Calculated properties

HISS predicts that substitutional P on the N site (next to 2 In, 2 Sc and 2 Y) in In₃Sc₄YN₈ (space group C2/m, monoclinic) (1 in every 16 substituted) has a calculated largest energy gap near the Fermi level of 1.737 eV and a calculated HOMO-LUMO energy gap ΔEHL of 1.737 eV.
SCAN+rVV10 predicts that substitutional S on the As site (next to 4 Ga) in Ga₂InP₂As (space group Pmm2, orthorhombic) (1 in every 4 substituted) has a calculated largest energy gap near the Fermi level of 0.838 eV and a calculated HOMO-LUMO energy gap ΔEHL of 0.000 eV.
HSE06 hybrid DFT gives Zn substituting for Si in SrSiO3 (space group Pm-3m) (1 in 8) (remark: doubtful: the moment doesn't fit the electron count, so bands are partly filled on this k-mesh) a calculated largest energy gap near the Fermi level of 5.045 eV, a calculated HOMO-LUMO energy gap ΔEHL of 0.000 eV, a total spin moment ms of the cell of 0.500 μ_B and a largest on-site spin moment of 0.064 μ_B.
HSE06 hybrid DFT gives Sn substituting for Si in orthorhombic MgSiN2 (space group Pna21) (1 in 8) a calculated largest energy gap near the Fermi level of 4.869 eV and a calculated HOMO-LUMO energy gap ΔEHL of 4.869 eV. Measurements on undoped MgSiN2 (wurtzite-type superstructure, orthorhombic, Pna21) find a band gap of 5.6 eV (powder, X-ray absorption and emission spectroscopy).
HSE06 hybrid DFT gives a neutral vacant Al site in AlSc₂YN₄ (space group R3̄m, rhombohedral) (32-atom simulation cell) a calculated largest energy gap near the Fermi level of 0.639 eV, a calculated HOMO-LUMO energy gap ΔEHL of 0.000 eV, a total spin moment ms of the cell of 3 μ_B and a largest on-site spin moment of 0.412 μ_B.
HSE06 hybrid DFT gives a neutral vacant Al site (next to 2 As and 2 P) in Al₂Ga₂P₃As (space group Pm, monoclinic) (32-atom simulation cell) a calculated largest energy gap near the Fermi level of 1.520 eV and a calculated HOMO-LUMO energy gap ΔEHL of 0.000 eV.
rMS-RPBEl predicts that substitutional Nb on the Ta site in monoclinic lanthanum orthotantalate (1 in every 4 substituted) has a calculated largest energy gap near the Fermi level of 3.448 eV and a calculated HOMO-LUMO energy gap ΔEHL of 3.448 eV.
DD-RSH-CAM gives Cs3TeO4F (space group P-43m) a calculated largest energy gap near the Fermi level of 8.218 eV and a calculated HOMO-LUMO energy gap ΔEHL of 8.218 eV.